Formula  Symmetry  System  Method  Remark  Result  observed
PbSnO2  Pmmn  on the lattice of BaSnO2  HSE06  -  computed band gap 1.3 eV  -
tetragonal Ru2NiRhAl2  P4mm  at 5 GPa  r2SCAN  -  mean atomic volume 13 Å³/atom  -
cubic Li2PtAl  F-43m  -  PBEsol  -  bulk modulus B0 92 GPa  -
trigonal Ti2NiF9  P-3m1  -  PBEsol+SOC  -  DOS near EF (about ±0.4 eV) 0.699 states/eV per atom; highest spin moment of any atom 1.444 Bohr magnetons; maximum absolute site-resolved orbital moment m_orb 0.165 Bohr magnetons  -
tetragonal MgAg2SiTe4  I-42m  -1.5% uniaxial strain along [110]  HSE06  -  lattice parameter a 6.241 angstrom; cell length c 12.81 angstrom; calculated density 5.182 g/cm³; average nearest-neighbour interatomic distance 2.627 angstrom; shortest Ag–neighbor distance in the first coordination shell 2.781 angstrom; longest Ag bond length in the first coordination shell 2.787 angstrom  -
orthorhombic Pt2Al  Pnma  -  r2SCAN  -  DOS near EF (about ±0.4 eV) 0.348 states/eV per atom  -
Y2AuPt3  P4mm  -  vdW-DF-cx  -  enthalpy of formation -0.9 eV per atom  -
PbH4  C2/c  at 2 GPa  PBE0  -  computed band gap 5.1 eV  -
tetragonal BaHgAsF  P4/nmm  at 3 GPa  WC  -  computed band gap 0.0 eV  -
monoclinic K3CeAs2S8  P21/c  -  HSE06  -  computed band gap 2.5 eV  -
tetragonal Na2SrCdSb2  P-4m2  -  PET-OMAD-S (machine-learned potential)  -  C44 6.15 GPa; Poisson's ratio (Voigt–Reuss–Hill average) 0.303; polycrystalline longitudinal elastic wave velocity vl 2.897 km/s; polycrystalline transverse sound velocity 1.541 km/s; θD from elastic constants 162.5 K  -
tetragonal KCuSe  P4/nmm  -  MS2  doubtful  hole conductivity effective mass (directional harmonic mean) 0.436 m_0  -
cubic Co4CuSe8  F-43m  +2.4% uniaxial strain along [001]  r2SCAN  -  mean atomic volume 19 Å³/atom  -
trigonal SrLaZn2Si2  P-3m1  +1.5% biaxial strain in the (0001) plane  BLYP  -  DOS near EF (about ±0.2 eV) 0.405 states/eV per atom; energy relative to the unstrained structure 4.741 meV/atom; average in-plane stress (tensile positive) 1.977 GPa  -
C14 Laves phase TaCo2  -  -  AM05  -  mean atomic volume 12 Å³/atom  TaCo2 (Fd-3m): volume = 12.59 Å³/atom (diffraction)
trigonal Hf3B2N  P-3m1  -  HSE06  -  mean atomic volume 13 Å³/atom  -